formula  space group  system  theory  remark  result  experiment
tetragonal CaTiO3  I4/mcm  +0.75% uniaxial strain along [110]  r2SCAN  -  energy relative to the unstrained cell 0.571 meV/atom; uniaxial stress, positive in tension 2.158 GPa  -
NaBaHgBi  F-43m  +1.5% biaxial strain in the (111) plane  PBEsol  -  calculated band gap 0.64 eV  -
La3FeSn  No. 99  -  M06-SX  -  calculated band gap 0.00 eV  -
Mn2InN  No. 194  -  HSE06  not the ground state  density of states within about 0.2 eV of the Fermi level 0.297 states/eV per atom; spin polarisation near the Fermi level 34.02 %; largest spin moment on one atom 3.250 μB  -
CO2  P42/mnm  at 1 GPa  PBEsol+D3  -  volume 12.7 Å³ per atom  CO2 (Pa-3) at ambient pressure: volume 14.82 Å³/atom (150 K, diffraction)
ScTi2FeO6  No. 146  -  MS0  -  largest spin moment on one atom 3.632 μB  -
Cd2HfZrN4  No. 10  -  LDA+U  -  calculated smallest direct gap 2.128 eV  -
Gd3ZrO  No. 115  -  MACE-MPA-0 (machine-learned potential)  -  shear modulus (Hill average) 44.82 GPa; Young's modulus (Hill average) 114.0 GPa; Poisson's ratio (Hill average) 0.271; longitudinal speed of sound in a polycrystal 4.159 km/s; transverse speed of sound in a polycrystal 2.330 km/s; elastic Debye temperature 270.4 K  -
Ba3CaRh2O8  No. 164  -  HSE06  -  calculated band gap 1.57 eV  -
Ge2ZrSnO6  No. 6  -  MACE-MPA-0 (machine-learned potential)  -  shear modulus (Hill average) 36.89 GPa; Young's modulus (Hill average) 98.41 GPa; Poisson's ratio (Hill average) 0.334; longitudinal speed of sound in a polycrystal 5.388 km/s; transverse speed of sound in a polycrystal 2.691 km/s; elastic Debye temperature 366.9 K  -
La4AsTe7  No. 115  -  PBEsol  -  volume 29.8 Å³ per atom  -
C4H5AsO4S  No. 2  -  r²SCAN+rVV10  without LO-TO splitting  top optical phonon 3174 cm⁻¹  -
H4PbNCl3  R3  -  DSH  -  calculated band gap 4.60 eV  -
TbYIn2Al4  P4/mmm  -  PBEsol  -  elastic constant C13 36.69 GPa; elastic constant C33 141.4 GPa; elastic constant C44 59.05 GPa; largest spin moment on one atom 5.905 μB; Poisson's ratio (Hill average) 0.196; longitudinal speed of sound in a polycrystal 4.989 km/s  -
WTi2Si2C5  No. 160  at 2.5 GPa  r2SCAN  -  volume 11.8 Å³ per atom  -
V2MoSe8  No. 35  -  r2SCAN  -  density 4.014 g/cm³; mean distance to the nearest neighbour 2.277 Å; lattice constant a 4.614 Å; lattice constant b 23.59 Å; lattice constant c 6.306 Å; mean distance from the Se site to its first shell of neighbours 2.409 Å  -
MoO2  C2/m  -  BLYP  -  density of states within about 0.2 eV of the Fermi level 0.391 states/eV per atom; spin polarisation near the Fermi level 33.43 %; largest spin moment on one atom 1.869 μB  -
Sb2S2Te  I4/mmm  -  PBEsol  -  density of states within about 0.2 eV of the Fermi level 0.246 states/eV per atom  -
NiSeS  P213  -  SCAN  -  density of states within about 0.4 eV of the Fermi level 0.685 states/eV per atom  -
MnCo2Zn3  No. 65  -  PBEsol  -  net moment 0.88 μB per atom  -
Ag2HgSiS2Se2  No. 42  -  r2SCAN  -  hole mass (harmonic mean over directions) 0.682 m_e  -
Ni3In2  No. 164  -  r2SCAN  -  energy of formation -0.03 eV per atom  -
SrAgTeBr  No. 129  -  TPSS  -  mean electron mass 0.19 electron masses  -
MnMo7  No. 123  +1.6% biaxial strain in the (100) plane  PBEsol  -  net moment 0.19 μB per atom  -
LaPd2SbAs  P4/nmm  -  r2SCAN  -  lattice constant a 4.601 Å; lattice constant c 10.09 Å; density 8.531 g/cm³; mean distance to the nearest neighbour 2.735 Å  -
LiHg2AlSe4  No. 121  -  OFR2  doubtful: it includes the strain energy of another functional's geometry  energy of formation -0.67 eV per atom  -
CaCrCl6  No. 148  -  r²SCAN+rVV10  -  energy of formation -1.75 eV per atom  -
rutile manganese(IV) oxide  -  -  HSE06  -  calculated smallest direct gap 1.808 eV; largest spin moment on one atom 2.527 μB  band gap 0.26 eV (β), ordered moment 2.34 μB (rutile, for Mn, neutron scattering)
beta-copper diarsenate  -  +0.8% uniaxial strain along [001]  LDA  doubtful: the run may have ended in a false, metastable or unconverged electronic or spin state  density of states within about 0.4 eV of the Fermi level 0.396 states/eV per atom; largest spin moment on one atom 0.001 μB  -
TaW2Co  No. 225  -  PET-OMat-S (machine-learned potential)  not the ground state  energy of formation 0.25 eV per atom  -
YbFCl  No. 129  at 6 GPa  HSE06+BSE  -  reflectance at 589 nm 9.858 %; refractive index at 589 nm 1.915  -
AgNCO  No. 11  -  r²SCAN+D3(BJ)  -  volume 14.5 Å³ per atom  volume 14.89 Å³/atom (diffraction)